- D03 Fe₃Ge, -2.4% uniaxial strain along [111]: optB88-vdW net magnetic moment 1.3 μB/atom; vs observed: unstrained Fe3Ge (Fm-3m): saturation moment per atom = 1.323 μB (saturation magnetisation)
- ScMnAu4 (P4/mmm): LDA net magnetic moment 0.6 μB/atom
- Mg₅NiO₆ (C2/m): r2SCAN net magnetic moment 0.2 μB/atom
- Sr₂MnCdO₂Se₂ (Cm): WC net magnetic moment 0.0 μB/atom
- WTi₃N₄ (Pmm2): LDA net magnetic moment 0.0 μB/atom
- L10 NiFe (P4/mmm), +1.5% uniaxial strain along [100]: r2SCAN+SOC net magnetic moment 1.8 μB/atom; vs observed: unstrained Fe0.5Ni0.5 (alloy, Fm-3m): saturation moment per atom = 1.56 μB (single crystal, 300 K, disordered, volume magnetization)
- Mn₂YBiO₆ (R3), on the lattice of Mg2YBiO6: HISS net magnetic moment 0.8 μB/atom
- FeIr4Ge3 (P4/mmm): WC net magnetic moment 0.4 μB/atom
- InMnGaF₆ (P312), -3% biaxial strain in the (0001) plane: AM05 net magnetic moment 0.6 μB/atom
- VRuAgZn (F4̄3m), on the lattice of VRuRhZn: optB88-vdW net magnetic moment 0.2 μB/atom
- SrPbFeTaO6 (F-43m): PBEsol+U (remark: not the ground state) net magnetic moment 0.5 μB/atom
- Mn₄Al₃Si (P4/mmm), +2.25% biaxial strain in the (001) plane: PBEsol+SOC net magnetic moment 0.8 μB/atom